Simulation summary

At the DFT (LDA) level, In₆P₅As (space group R3) (remark: doubtful: the gap is so narrow that the bands may be crossed or inverted) shows a calculated direct gap Eg,dir of 0.079 eV.

At the DFT (LDA) level, Mg₃CdO₄ (space group P2/m) shows a calculated direct gap Eg,dir of 1.565 eV.

According to HSE06@PBE, Ga₃P₂As (space group P3m1) (+1.5% uniaxial strain along [0001]) has a calculated direct gap Eg,dir of 2.189 eV.

At the DFT-r2SCAN level, LaYSc2O6 (space group Cm) (+1.5% uniaxial strain along [100]) shows a calculated direct gap Eg,dir of 3.978 eV.

At the r2SCAN+D4 level, CsKTe (space group F-43m) shows a calculated direct gap Eg,dir of 2.580 eV.

Experimentally, SiC (cubic, F-43m) at ambient pressure has a smallest direct gap of 6.0 eV (300 K). According to GW (G₀W₀@PBEsol), 3C-silicon carbide (at 2 GPa) has a calculated direct gap Eg,dir of 5.602 eV.

At the HSE06@PBE level, Al2SeS (space group P3m1) (on the lattice of Ga2SeS) shows a calculated direct gap Eg,dir of 2.869 eV.

Experiment gives InTe (P63/mmc) a band gap of 1.8 eV (film, 2 layers, scanning tunnelling spectroscopy). According to B3LYP, indium monotelluride (space group P6₃/mmc) has a calculated direct gap Eg,dir of 1.330 eV.

According to DFT-PBEsol, K2NiF4-type barium orthoplumbate has a calculated direct gap Eg,dir of 1.559 eV.

When Ga0.5In0.5As (alloy, F-43m) is measured, the band gap is 0.72 eV (polycrystal, 300 K, direct, n = 5e16 to 2.5e18 cm-3, photoconductivity). According to PBE0, InGaAs₂ (space group P3m1) (-0.8% biaxial strain in the (0001) plane) has a calculated direct gap Eg,dir of 1.031 eV.

In the lab, InP (F-43m) shows a band gap of 1.34 eV (zinc blende, 300 K). At the DFT-HSE06 level, zinc-blende indium phosphide shows a calculated direct gap Eg,dir of 1.286 eV.

Experimentally, BN (hexagonal (layered), P63/mmc) has a smallest direct gap of 6.42 eV (film, 300 K, photocurrent excitation spectroscopy). According to DFT (LDA), h-boron nitride (space group P6₃/mmc) (+2.4% biaxial strain in the (0001) plane, other dimensions held) has a calculated direct gap Eg,dir of 3.279 eV.

In experiments on CsCu2Br3 (Cmcm) at ambient pressure, the optical gap is 3.89 eV (powder, photoluminescence excitation peak at room temperature). At the GLLB-SC level, CsCu₂Br₃ (space group Cmcm) (at 2 GPa) shows a calculated direct gap Eg,dir of 3.575 eV.

At the HSE06@PBE level, InGa5P5As (space group P3m1) (+2% uniaxial strain along [0001], other dimensions held) shows a calculated direct gap Eg,dir of 1.270 eV.

According to LAK, a 2D form of WMoS₄ (+2% uniaxial strain along a shortest lattice vector) has a calculated direct gap Eg,dir of 1.915 eV.

At the PBE0@PBE level, HgZnS₂ (space group P3m1) (at 3 GPa) shows a calculated direct gap Eg,dir of 1.986 eV.

According to HSE06@PBE, Tl₂Y₂S₃O (space group Pm) (+1% biaxial strain in the (001) plane) has a calculated direct gap Eg,dir of 2.538 eV.

According to HSEsol, Li₂TiWO₆ (space group R3) has a calculated direct gap Eg,dir of 4.317 eV.

Measurements on MgZn3O4 (alloy, P63mc) find a band gap of 3.83 eV (film, optical absorption). According to HSE06@PBE, MgZn₃O₄ (space group Pmm2) (+1.5% biaxial strain in the (001) plane) has a calculated direct gap Eg,dir of 2.898 eV.

According to DFT-r2SCAN, InGaAl₂SbAs₃ (space group Pm) (remark: doubtful: the gap is so narrow that the bands may be crossed or inverted) has a calculated direct gap Eg,dir of 0.135 eV.

According to mBJ, CdZn₂S₂Se (space group P3m1) has a calculated direct gap Eg,dir of 2.839 eV.

At the HSE06@PBE level, a sheet of Sn3GeO4 shows a calculated direct gap Eg,dir of 3.698 eV.

At the DFT-HSE06 level, GeSc₂SeTe₃ (space group Imm2) (at 1 GPa) shows a calculated direct gap Eg,dir of 0.850 eV.

At the PBE0@PBE level, SnSi₂O₆ (space group C2) (-1.5% uniaxial strain along [100]) shows a calculated direct gap Eg,dir of 6.043 eV.